DFT results

B2HfO6Sr (R-3); DD-RSH-CAM with spin-orbit coupling; computed DD-RSH-CAM minimum direct gap minus fundamental gap: 0.08 eV
BiLaSn (Cmcm); PBEsol; shear modulus of elasticity: 34 GPa; tensile modulus: 85 GPa
BeHg4Se5 (I-4); r²SCAN+rVV10; lowest antisite pair formation energy: 0.34 eV
(010) LaPd surface (Cmcm); r2SCAN; vacuum work function: 2.51 eV
IrSiTa (Pnma); r²SCAN+rVV10; calculated density: 15.24 g/cm^3; formation energy ΔE_cp relative to the most competing phases: -173 meV/atom; atomisation energy per atom: 7.80 eV atom⁻¹; DOS at the Fermi level: 0.17 per eV per atom
AlOF (aluminum oxyfluoride) (Pnma); HSE06; E_form: -3.38 eV atom⁻¹
SrCu9Si2 (I41/amd), (001) surface; r2SCAN; surface energy γ: 1.38 J m-2
4H-tin disulfide (P6_3mc), Bi_{Sn}; the study of a defect (r²SCAN+rVV10, along one configuration coordinate); defect emission linewidth (FWHM) at room temperature: 0.30 eV; HR factor of the defect: 8.9
Tb2Pt9Ge3 (C2/c), (31-1) surface; r2SCAN; vacuum work function: 4.33 eV
Ag2CdGeS4 (Pna2_1); an optimally tuned hybrid with spin-orbit coupling; computed band gap E_g: 2.41 eV; vs experiment: band gap = 2.32 eV (UV/vis/NIR diffuse reflectance)
Cu2GeTe3 (Imm2); HSE06 with spin-orbit coupling; SOC-induced band gap narrowing (HSE06): 0.00 eV
O32OsSr16V7 (Pmmm); r²SCAN+U; V/N: 13.3 A^3/atom
Al3TiN4 (Pm-3m); PBEsol; V/N: 8.6 A^3/atom
GaInO3 (Ibca); HSE06; computed direct band gap: 3.13 eV; vs experiment: GaInO3 (β-Ga2O3 type, C2/m): band gap = 3.3 eV (approximate)
La4N (Pm-3m), without spin polarization; r2SCAN; calculated density: 6.57 g/cm^3; atomisation energy per atom: 4.64 eV atom⁻¹; DOS at the Fermi level: 1.059 per eV per atom
NbO4Sr2 (I4/mmm); r²SCAN+rVV10; V/N: 14.5 A^3/atom
alpha-yttrium disilicate, H_{i}; the study of a defect (r²SCAN, against HSE06's band edges); E_f(defect) at E_F = (E_V + E_C)/2 for the most favorable chemical potentials: 0.97 eV
Cs3F5Mg (P4/mmm); r2SCAN; magnetization M: 0.00 μB/atom
(100) B2LiRu2 surface (Cmmm); r2SCAN (remark: on (100), next to Ru); final-state energy for H2O dissociation onto adjacent sites (r2SCAN): -2.72 eV
delta-strontium metasilicate; G₀W₀@r²SCAN (with r²SCAN's spin-orbit coupling added); computed lowest direct G₀W₀ quasiparticle gap including SOC: 7.63 eV; computed energy difference between the lowest direct and fundamental quasiparticle gaps (G₀W₀ including spin–orbit coupling): 0.00 eV
C5H7ON3S·3H2O (P-1), Ga_{C}; the study of a defect (r²SCAN+rVV10, along one configuration coordinate); defect emission linewidth (FWHM) at room temperature: 0.76 eV; HR factor of the defect: 5.5
Al8Ir2V (C2/m); r2SCAN; magnetization M: 0.00 μB/atom
La2O4Zn (Pnma); r2SCAN; optical dielectric constant: 3.88; min. optical phonon freq. (Γ point): 50 1/cm; ω_max(Γ) with LO–TO splitting: 673 1/cm
BiIn3Te2 (P-3m1); r²SCAN+rVV10; V/N: 29.7 A^3/atom
Bi16Ni7O48Zn (C2/m); r²SCAN+U (remark: the magnetic order is undecided); maximum local moment m_max: 1.69 μ_B; J_s: 0.03 T; magnitude of the spin polarisation of the Fermi-level density of states: 55 %; energy advantage of parallel spin alignment over the best alternative arrangement: -10 meV per magnetic atom
Ca2NbO4 (Pbam); r2SCAN; calculated density: 4.38 g/cm^3; formation energy ΔE_cp relative to the most competing phases: 75 meV/atom
B2Ir2Mg (Fddd); r2SCAN; magnetization M: 0.00 μB/atom
Ba2ZnO3 (C2/c), interstitial F; the study of a defect (r²SCAN, against HSE06's band edges); E_f(defect) at E_F = (E_V + E_C)/2 for the most favorable chemical potentials: 0.62 eV; formation energy of interstitial F at mid-gap, referenced to elemental F: -3.36 eV
CoHo6Sb2 (P-62m); r2SCAN (remark: 4f moments left out); magnetization M: 0.36 μB/atom
CoMn3 (Cmcm); r2SCAN; computed band gap E_g: 0.00 eV
NaBi5Ta4O18 (Cm); HSE06; computed band gap E_g: 4.22 eV
(100) rocksalt magnesium sulfide surface (Fm-3m); the study of adsorption in HSE06 (starting from r²SCAN's structures); CO adsorption energy (HSE06): -0.29 eV